Simulation summary

| crystal | symmetry | case | experiment | theory | remark | result |
|---|---|---|---|---|---|---|
| Nb2MoRu4Ag | P4/mmm | - | - | DFT (r2SCAN) | - | E$_{form}$ -0.02 eV/atom |
| AuCuNiSr | Pm | 1 + 1 superlattice | - | DFT (r2SCAN) | - | atomic volume 20.9 Å^3/atom |
| ZnPd$_{4}$Sr$_{2}$Ge$_{3}$ | P$\bar{4}$m2 | - | - | DFT (r2SCAN) | - | density of states within about 0.4 eV of the Fermi energy 0.490 states/eV per atom |
| Hf2TaWSi2 | Pmn21 | 2 + 2 superlattice | - | DFT-PBEsol | - | density of states within about 0.4 eV of the Fermi energy 0.271 states/eV per atom |
| ReLi$_{2}$S$_{3}$ | R$\bar{3}$c | - | - | DFT (LDA) | doubtful: it includes the strain energy of another functional's geometry | E$_{form}$ -0.89 eV/atom |
| TlSb2 | P6/mmm | - | - | DFT (r2SCAN) | - | atomic volume 29.0 Å^3/atom |
| Al2SeSCl2 | Pm | - | - | r2SCAN+D3(BJ) | - | median photon energy hν for optical transitions 8.096 eV |
| Mg$_{2}$BaSb$_{2}$ | I4/mmm | - | - | hybrid DFT (HSE06) | - | theoretical VBM–CBM gap 0.86 eV |
| Ca2MgBeSb2H2 | P3m1 | 2 + 2 superlattice | - | PET-MAD-S 1.6 (machine-learned potential) | - | E$_{form}$ -0.64 eV/atom |
| AgTi | Pmma | - | AgTi (P4/nmm): formation enthalpy -3.199 kJ/mol, or -0.01658 eV/atom (powder, direct synthesis calorimetry) | MS2 | doubtful: it includes the strain energy of another functional's geometry | E$_{form}$ 0.02 eV/atom |
| Ge$_{2}$STe | Pm | - | - | DFT-PBEsol | - | median photon energy hν for optical transitions 2.307 eV |
| GaAlMgSe$_{4}$ | P222 | 1 + 1 superlattice | - | DFT-PBEsol | - | E$_{form}$ -0.84 eV/atom |
| Zr2CuAsP | P3m1 | 2 + 2 superlattice | - | DFT (r2SCAN) | - | theoretical VBM–CBM gap 0.00 eV |
| BiGaInCoLa | Pmmm | 1 + 1 superlattice | - | DFT (LDA) | - | E$_{form}$ -0.46 eV/atom |
| Sc2ZnS | Cmcm | - | - | vdW-DF3-opt1 | - | density of states within about 0.4 eV of the Fermi energy 0.647 states/eV per atom |
| FeAlAgCuS$_{4}$ | P2 | 2 + 2 superlattice | - | MVS | not the ground state | magnetic moment 0.62 Bohr magnetons per atom |
| Nb$_{6}$TeS | Pm$\bar{3}$ | 1 + 1 superlattice | - | DFT (r2SCAN) | - | volumetric mass density 8.603 g/cc; nearest-neighbor distance averaged over all atoms 2.640 Å; cell length a 5.173 Å; average bond length from Te to its 12 closest atoms 2.898 Å; average bond length from S to its 12 closest atoms 2.885 Å |
| Pt$_{2}$Co$_{2}$Ru$_{2}$NbTa | Pmmm | 2 + 2 superlattice | - | DFT (r2SCAN) | - | average bond length from Ta to its 12 closest atoms 2.704 Å |
| LaYAu2O4 | P-3m1 | 1 + 1 superlattice | - | DFT-PBEsol | - | E$_{form}$ -2.24 eV/atom |
| Mn4BC | Pbcm | 2 + 2 superlattice | - | DFT-PBEsol | - | average bond length from C to its 10 closest atoms 2.082 Å |
| In$_{3}$Pt$_{2}$ | P$\bar{3}$m1 | - | - | LDA (VWN) | - | density of states within about 0.4 eV of the Fermi energy 0.264 states/eV per atom |
| IrPtSi2 | Pmc21 | 1 + 1 superlattice | - | MACE-MPA-0 (machine-learned potential) | - | E$_{form}$ -0.72 eV/atom |
| GaNb | I4$_{1}$/amd | - | - | GAM | doubtful: it includes the strain energy of another functional's geometry | E$_{form}$ -0.42 eV/atom |
| SnAsSe$_{3}$ | - | isolated sheet, two layers, parallel, Se over Se | - | r2SCAN+D3(BJ) | - | theoretical VBM–CBM gap 0.00 eV |
| Ga$_{4}$Se$_{3}$STe$_{2}$ | Cm | - | - | DFT-PBEsol | - | E$_{form}$ -0.49 eV/atom |
| AlCuV | P4/nmm | - | - | PBEsol+DMFT | - | largest lasting magnetic moment of any d shell in the paramagnetic regime 0.222 μ_B; largest instantaneous d-shell magnetic moment 1.893 μ_B; mass enhancement m*/m 1.234 |
| Sr$_{3}$Pb$_{3}$N$_{2}$Bi$_{2}$ | P$\bar{3}$m1 | 2 + 2 superlattice | - | DFT (LDA) | - | atomic volume 26.4 Å^3/atom |
| Te2As2S | - | sheet, two layers, parallel, Te over As | - | v2-sregTM | - | E$_{vac}$ − E$_{VBM}$ 4.88 eV |
| delafossite CoCuO$_{2}$ | - | - | a = 2.849, c = 17.154 Å (diffraction) | DFT (r2SCAN) | - | volumetric mass density 6.530 g/cc; nearest-neighbor distance averaged over all atoms 1.860 Å; cell length a 2.835 Å; lattice parameter c 16.93 Å; average bond length from Cu to its 2 closest atoms 1.845 Å |
| Sb$_{2}$As$_{5}$P$_{5}$ | Pm | 1 + 1 superlattice | - | PET-OMAD-S (machine-learned potential) | - | Hill shear modulus 27.09 GPa; polycrystalline Young's modulus (Hill) 65.80 GPa; VRH Poisson's ratio 0.214; longitudinal wave velocity of the polycrystalline aggregate 3.811 km s⁻¹; polycrystalline transverse sound velocity 2.298 km s⁻¹; elastic-constant Debye temperature T$_{D}$ 274.9 K |
| TlLiCl$_{4}$ | C2/m | - | - | vdW-DF3-opt1 | - | atomic volume 23.4 Å^3/atom |
| SrNa$_{2}$Se$_{2}$ | P$\bar{3}$m1 | - | - | hybrid DFT (HSE06) | - | theoretical VBM–CBM gap 3.33 eV |